According to PBE, cubic Sr$_2$MgOsO$_6$ (Fm$\bar{3}$m) (+4.5% shear deformation between [110] and [001]) has an average DOS within approximately ±0.2 eV of the Fermi level of 0.352 states/eV per atom, a spin polarization near the Fermi level of 75.82 % and a maximum local spin moment of 1.262 Bohr magnetons.
According to PET-OMAD-S (machine-learned potential), tetragonal YIn$_2$GaN$_4$ (I4/mmm) has a C44 of 125.2 GPa, an isotropic Poisson ratio (VRH) of 0.250, a longitudinal wave velocity of the polycrystalline aggregate of 6.474 km s⁻¹, a transverse acoustic velocity v$_T$ in polycrystalline form of 3.739 km s⁻¹ and a Debye temperature from elastic constants of 534.3 K.
According to r2SCAN+rVV10, MgCdPb2O4 (P4mm) has a conduction-band effective mass of 0.36 m0.
At the LDA level, trigonal cesium hexafluorohafnate (P$\bar{3}$m1) shows a ρ of 5.882 g/cm^3, a mean nearest-neighbor separation of 2.199 angstrom, an a of 6.178 angstrom, a unit-cell edge length c of 4.769 angstrom and a ⟨d⟩ from the Hf site to its 6 NNs of 1.982 angstrom. Measurements on it find a = 6.39, c = 5 Å (diffraction).
At the PBE+U level, perovskite TlCrO$_3$ shows a maximum local spin moment of 2.920 Bohr magnetons. Measurements on TlCrO3 (Pnma) find an ordered moment of 2.46 μB (for Cr, at 1.5 K, by neutron diffraction, on a polycrystal).
At the PBE level, orthorhombic Ta$_2$CrC$_3$ (Immm) (biaxial ε$_∥$ = +1%, (001) plane) shows a magnetization M of 0.37 μ_B/atom.
According to PBEsol, monoclinic Mn$_2$CoNi (P2/m) has an average volume per atom of 10.2 Å^3/atom.
At the LDA level, a sheet of BiPSeTe2 shows a m$_h$* (harmonic average over directions) of 0.255 m0 and an in-plane ⟨Y$_{2D}$⟩ of 80.45 N/m.